First-principles data

* α-BeH2: vdW-DF-cx cell volume per atom 7.7 Å³ per atom; vs measured: volume = 8.09 Å³/atom (diffraction)
* C15 YFe2 (Fd-3m): PBEsol E_f -0.06 eV atom⁻¹
* chalcopyrite ZnGeAs2 (I-42d): AM05 B_0 66 GPa
* hexagonal ReB2: BEEF-vdW B_0 335 GPa; vs measured: bulk modulus = 360 GPa (hexagonal ReB2, synchrotron powder XRD in diamond anvil cell)
* full-Heusler Rh2MnGe: PBE+D3 local spin moment on Rh 0.00 μ_B, local spin moment on Mn 3.48 μ_B
* orthorhombic BaGd2ZnO5 (Pnma, orthorhombic): HSE06+D3 (remark: of the electrons alone, at long wavelengths) refractive index (RI) 2.03, birefringence magnitude 0.0226
* θ-CuAl2: rev-vdW-DF2 B_0 99 GPa; vs measured: bulk modulus = 117 GPa (powder, equation of state fit)
* monoclinic Tl2Hg3Se4 (C2/c, monoclinic): revTPSS E_f -0.26 eV atom⁻¹
* monoclinic SrCrO4 (P21/c, monoclinic): HSEsol a-axis lattice constant 6.659 angstrom, cell parameter along the b axis 7.324 angstrom, c-axis lattice parameter 8.498 angstrom, ∠(a, c) 126.33 °; vs measured: a = 7.065, b = 7.376, c = 6.741 Å (monazite-type, P21/n setting, powder XRD, on the paper's own axes)
* RuIn3 (P42/mnm): B3LYP cell volume per atom 23.5 Å³ per atom
* ferroelectric NaNO2: PBE cell volume per atom 14.1 Å³ per atom; vs measured: volume = 13.83 Å³/atom (diffraction)
* 2H-WSe2: MS2 (remark: without LO-TO splitting) highest-frequency Γ mode without LO–TO splitting 314 1/cm; vs measured: highest zone-centre phonon = 310 cm⁻¹ (resonant Raman scattering)
* trigonal Pd3P2S8 (P-3m1, trigonal): r²SCAN energy of cohesion 3.68 eV atom⁻¹
* C15 ScIr2: PBEsol E_f -0.73 eV atom⁻¹; vs measured: formation enthalpy = -198.9 kJ/mol, or -0.6872 eV/atom (powder, direct synthesis calorimetry)
* CsGdZnTe3 (Cmcm): BLYP E_f -1.20 eV atom⁻¹
* copper metaborate CuB2O4: r2SCAN+D4 E_f -2.11 eV atom⁻¹